DFT results

LiCo₃Ga₄ (Im-3m) / r2SCAN / volume per atom: 11.9 Å³/atom
rock-salt lanthanum monoxide (Fm-3m) / r2SCAN / volume per atom: 17.1 Å³/atom
Ti₄ZnGa₃ (Fmmm) / r2SCAN / volume per atom: 15.4 Å³/atom
Pb₂(SO₄)F₂ (lead fluoride sulfate) (C2/c) / r2SCAN+rVV10 / volume per atom: 14.2 Å³/atom; vs experimental value: volume = 14.53 Å³/atom (diffraction)